{"formula": "rhombohedral lithium calcium magnesium silicide (Li4CaMgSi2)", "sg": "R3m, No. 160", "case": "(11-20) facet, 9.0 Å thick layer", "xc": "r2SCAN+D4", "remark": "doubtful: it includes the strain energy of another functional's geometry", "surface energy γ [J/m2]": 0.78}
{"formula": "monoclinic Bi3SbSe3Te3", "sg": "Cm, No. 8", "xc": "PET-OMAD-S (machine-learned potential)", "GH [GPa]": 17.23, "aggregate Young's modulus Y (VRH) [GPa]": 43.50, "isotropic Poisson ratio (VRH)": 0.262, "polycrystalline longitudinal sound velocity [km/s]": 2.671, "S-wave velocity of the polycrystalline material [km/s]": 1.516, "Debye temperature ΘD from the average sound velocity [K]": 160.9}
{"formula": "orthorhombic potassium carbide (KC)", "sg": "Immm, No. 71", "case": "(100) facet, 4.7 Å thick layer", "xc": "HSE03", "calculated E_gap [eV]": 3.44}
{"formula": "theta-TaN", "sg": "P-6m2", "case": "(11-20) surface, 8.9 Å film", "xc": "r²SCAN", "surface energy γ [J/m2]": 3.49}
{"formula": "monoclinic BiSb3Te6", "sg": "Cm, No. 8", "case": "2D sheet, 1 monolayer", "xc": "PBE+D3(BJ)", "E_vac − E_CBM [eV]": 4.20}
{"formula": "CsCl-type AgY(110) slab", "case": "12.7 Å thick layer", "xc": "r²SCAN", "vacuum work function [eV]": 3.35}
{"formula": "orthorhombic NaLiCdSiO4", "sg": "Pmm2, No. 25", "xc": "MACE-MPA-0 (machine-learned potential)", "enthalpy of formation [eV atom⁻¹]": -1.85}
{"formula": "Au3AgCu2Sn2", "sg": "Pm", "xc": "GGA-PBE", "cell volume per atom [Å³ per atom]": 18.2}
{"formula": "tetragonal B2AsSb", "sg": "P-4m2, No. 115", "case": "Se_As center, substituted fraction x = 1/8", "xc": "GGA-PBE", "remark": "doubtful: the k-points may have missed a band edge, or a crossing of bands", "calculated max. energy gap near EF [eV]": 0.744, "calculated gap between the highest occupied and lowest unoccupied levels [eV]": 0.000}
{"formula": "monoclinic Al4In2PAs5", "sg": "Pm, No. 6", "xc": "r²SCAN", "enthalpy of formation [eV atom⁻¹]": -0.55}
{"formula": "trigonal barium strontium platinum arsenide (BaSrPt2As2)", "sg": "P-3m1, No. 164", "case": "K_Ba center, substituted fraction x = 1/4", "xc": "PET-OMat-S (machine-learned potential)", "substitutional energy [eV]": 1.69}
{"formula": "rhombohedral iron(III) fluoride", "xc": "DFT-LDA", "remark": "not the ground state", "calculated max. energy gap near EF [eV]": 0.263, "calculated gap between the highest occupied and lowest unoccupied levels [eV]": 0.263}
{"formula": "diamond-cubic germanium", "sg": "Fd-3m, No. 227", "xc": "r²SCAN", "cell volume per atom [Å³ per atom]": 22.8, "observed": "volume = 22.64 Å³/atom (298 K, diffraction)"}
{"formula": "rhombohedral nickel(II) oxide (NiO)", "sg": "R-3m, No. 166", "case": "neutral O_i center, supercell of 28 atoms", "xc": "AM05", "cell spin magnetic moment [μB]": 0.000, "maximum atom-resolved spin moment [μB]": 1.141}
{"formula": "tetragonal antimony oxysulfide (Sb2OS2)", "sg": "P4/nmm, No. 129", "case": "2D sheet, 1 monolayer", "xc": "PBE+D3(BJ)", "average distance from each atom to its closest neighbor [angstrom]": 2.419, "thickness between the outermost atoms [angstrom]": 10.45, "lattice parameter a [angstrom]": 3.826}
{"formula": "trigonal WMo3S4Se4", "sg": "P3m1, No. 156", "case": "P_Se center (site 4 of 4), with 25% phosphorus", "xc": "GGA-PBEsol", "remark": "doubtful", "cell spin magnetic moment [μB]": 0.002, "maximum atom-resolved spin moment [μB]": 0.001}
{"formula": "monoclinic indium gallium aluminum phosphide (In2Ga3AlP6)", "sg": "Pm, No. 6", "xc": "GGA-PBE", "enthalpy of formation [eV atom⁻¹]": -0.37}
{"formula": "TaNb2CN2", "sg": "Immm", "case": "(001) surface, 18.7 Å film", "xc": "GGA-PBEsol", "vacuum work function [eV]": 3.48}
{"formula": "hexagonal rhenium ruthenium boride (ReRuB4)", "sg": "P-6m2, No. 187", "case": "neutral V_B center (site 2 of 2), 24-atom supercell, referenced to the pure elements", "xc": "PET-OMat-S (machine-learned potential)", "formation energy E_f [eV]": 1.99}
{"formula": "3R-MoSe2", "sg": "R3m", "case": "sheet, 2 layers", "xc": "GGA-PBE", "remark": "doubtful", "E_vac − E_CBM [eV]": 4.05}
{"formula": "hexagonal graphite (carbon)", "case": "2D sheet, 3 monolayers", "xc": "DFT-LDA", "vacuum work function [eV]": 4.51, "observed": "C (graphene, P63/mmc): work function = 4.6 eV (monolayer)"}
{"formula": "trigonal WSSe", "sg": "P3m1, No. 156", "case": "2D sheet, 1 monolayer", "xc": "GGA-PBE", "calculated E_gap [eV]": 1.81, "observed": "WSSe (P3m1): optical gap = 1.89 eV (film, 1 layer, 4 K, reflectance contrast and photoluminescence)"}
{"formula": "hexagonal strontium aluminum indium nitride (Sr6AlInN6)", "sg": "P-6, No. 174", "xc": "GGA-PBEsol", "average electron effective mass [m0]": 0.18}
{"formula": "tetragonal scandium aluminum nitride (ScAlN2)", "sg": "P4/mmm, No. 123", "case": "neutral V_Al center, supercell of 32 atoms", "xc": "DFT-LDA", "remark": "doubtful", "cell spin magnetic moment [μB]": 0.947}